Computed values

[OFR2] TiGa7 (Fm-3m): energy of formation = -0.05 eV per atom
[WC] KBa2O6I (R-3): volume = 16.2 Å³ per atom
[r²SCAN] Y3Ir (Cmcm), in the Y3Ni lattice (remark: doubtful: the average over energy may be far from the value at the Fermi level itself, and can even change the other way): density of states within about 0.2 eV of the Fermi level = 1.195 states/eV per atom
[LDA] CsHBr2 (I4/mcm), on the lattice of TlHBr2: calculated band gap = 4.76 eV
[PET-OMat-S (machine-learned potential)] LiMnAu4Zn2 (P4/mmm) (remark: not the ground state): bulk modulus = 96 GPa
[MGGAC] CsO2I (C2/c): median energy of the optical transitions = 8.524 eV
[HSE06] PbNS3 (R-3): calculated band gap = 0.00 eV
[r2SCAN+rVV10] Ta5WNb6 (Immm): density of states within about 0.4 eV of the Fermi level = 1.230 states/eV per atom
[PET-OMat-S (machine-learned potential)] MgCdBeSnS4 (I-4): elastic constant C11 = 84.28 GPa, elastic constant C12 = 50.54 GPa, elastic constant C13 = 46.74 GPa, elastic constant C33 = 47.72 GPa, elastic constant C44 = 13.04 GPa
[PBEsol] MnTe (P63/mmc) (remark: doubtful): lattice constant c = 6.238 Å [observed: a = 4.148, c = 6.712 Å (300 K, XRD)]
[PBEsol] Ta4Mo3Ir (Pmmm): lowest optical phonon at the zone centre (negative if imaginary) = 90.17 cm⁻¹
[SevenNet-0 (machine-learned potential)] TiTa2Mo6 (P-31m): bulk modulus = 226 GPa